Cs₂NaYbF₆ [Fm3̄m] / SevenNet-0 (machine-learned potential) / formation enthalpy: -2.88 eV per atom
Y₂Ta₂Rh₃ [R3̄m] / r²SCAN / calculated VBM–CBM gap: 0.00 eV
FePt₂Pd [Pmmm] / GGA-PBEsol / orbital moment m_orb of the most strongly magnetic element: 0.076 μ_B / νH: 0.338 / longitudinal sound velocity vl (polycrystalline): 4.659 km s⁻¹ / isotropic aggregate VS: 2.305 km s⁻¹ / Debye temperature from elastic constants: 318.6 K
Rb₂LaBiSe₄ [P2/m], at 1 GPa / r²SCAN / length of lattice vector a: 7.540 Å / b lattice parameter: 4.360 Å / c-axis lattice parameter: 8.282 Å / mass density: 5.343 g cm⁻³ / mean NN distance: 3.090 Å / mean distance between the selenium site and the 3 closest atoms: 2.994 Å
Ba₂Pd₃O₅ [Cmmm], at 15 GPa / r²SCAN / DOS near EF (about ±0.2 eV): 0.477 states/eV per atom
sodium oxide [P6₃mc] / GGA-PBEsol / atomic volume: 14.4 Å^3/atom [observed: Na2O (Fm-3m): volume = 14.25 Å³/atom (diffraction)]
Ta₄Pd [I4/m], at 5 GPa / HSE / DOS near EF (about ±0.2 eV): 0.668 states/eV per atom
Zr₂AuGa₃ [R3̄m], -1.2% biaxial strain in the (11-20) plane / r²SCAN / atomic volume: 17.2 Å^3/atom
Ti₃TaMn₄ [C2/m] / HSE (remark: doubtful: it includes the strain energy of another functional's geometry) / relative energy vs. Pmmm ordering: -2.172 meV per atom
MgSc₂O₄ [Cmce] / vdW-DF2 / calculated Eg (direct): 3.430 eV
MgAgInSe₂S [P1], P1 order with 56% unlike pairs / MACE-MPA-0 (machine-learned potential) / isotropic aggregate VS: 1.730 km s⁻¹ / Debye temperature from elastic constants: 193.0 K
ScGeBiTe₄, two-dimensional crystal / GGA-PBEsol / hole effective mass mh* harmonically averaged over directions: 0.373 m0
Rb₂NaFeBr₆ [Fm3̄m] / HSE (remark: not the ground state; doubtful: the result may have an error that comes from the set-up or the analysis) / me*: 0.81 m0
carbon dioxide-III [Cmce], at 0.5 GPa / LDA / me*: 1.58 m0
SnGe2SSe5 [Cm], +1.6% biaxial strain in the (001) plane / r2SCAN+D3(BJ) / calculated Eg (direct): 0.777 eV
SiGe₄ [R3̄m], -2% biaxial strain in the (11-20) plane / Tersoff (force field) / atomic volume: 21.4 Å^3/atom
cubic perovskite strontium metasilicate, -0.5% biaxial strain in the (001) plane / PET-OMAD-S (machine-learned potential) / atomic volume: 9.7 Å^3/atom [observed: unstrained SrSiO3 (C2/c): volume = 14.92 Å³/atom (293 K, diffraction)]
Ga4PAsSb2 [Amm2], at 0.5 GPa / GGA-PBEsol / R at 589 nm: 41.21 % / index of refraction at 589 nm: 4.225 / 589 nm extinction coefficient: 1.202 / index of refraction at 193 nm: 0.909 / 193 nm extinction coefficient: 2.490
Ta2CrFe [Pm-3m] / GGA-PBEsol / calculated VBM–CBM gap: 0.00 eV
Pt₅NiPdSi₂ [I4̄m2], +1% biaxial strain in the (001) plane / PET-MAD-S 1.6 (machine-learned potential) / ΔE vs. the undeformed cell: 2.607 meV per atom / average in-plane normal stress (+ tensile, − compressive): 2.543 GPa
Rb₂CaSe₂O₈ [R3̄m], on the lattice of Rb2PbSe2O8 / OFR2 (remark: doubtful) / hole effective mass mh* harmonically averaged over directions: 5.119 m0
germanium tetrabromide [I4̄2m] / LDA / atomic volume: 30.9 Å^3/atom [observed: GeBr4 (P21/c): volume = 34.68 Å³/atom (93 K, diffraction)]
LiLaO₂ [P4/nmm] / GGA-PBEsol / incompressibility: 100 GPa
MnPd8 [I4/mmm], spins alternating (101) planes / GGA-PBEsol / atomic volume: 14.4 Å^3/atom
TiMn4Al [F-43m] / vdW-DF-cx / atomic volume: 12.0 Å^3/atom
Ca₄Ir₂NiPtN₄ [Fmmm] / r²SCAN / formation enthalpy: -0.80 eV per atom
NbW₆Al [R3̄m] / PET-OMat-S (machine-learned potential) / C44: 79.94 GPa / νH: 0.336 / longitudinal sound velocity vl (polycrystalline): 4.901 km s⁻¹ / isotropic aggregate VS: 2.433 km s⁻¹ / Debye temperature from elastic constants: 321.0 K
Pb₃MgO [Pm3̄m] / r²SCAN (remark: doubtful) / DOS near EF (about ±0.2 eV): 0.366 states/eV per atom
Ru2Ir3Co [Amm2], +2% uniaxial strain along [100] / LDA / DOS near EF (about ±0.2 eV): 1.134 states/eV per atom / spin polarization near the Fermi level: 1.51 % / largest local spin magnetic moment μ_spin: 0.630 μ_B
MnCu₄Hg₅ [P4/mmm], +2.4% biaxial strain in the (001) plane / r²SCAN (remark: doubtful) / ΔE vs. the undeformed cell: 3.259 meV per atom
VMnCoPd [Pmmm] / GGA-PBEsol (remark: doubtful) / DOS near EF (about ±0.2 eV): 0.980 states/eV per atom / average Fermi velocity: 2.935 10⁵ m/s / spin polarization near the Fermi level: -7.07 % / largest local spin magnetic moment μ_spin: 2.295 μ_B / MAE per atom (> 0 for easy axis): -0.014 meV per atom / magnetocrystalline anisotropy energy density (positive for an easy axis): -0.184 MJ/m³
PbSnTe₂ [P1̄], C2/m order / rev-vdW-DF2 / atomic volume: 32.9 Å^3/atom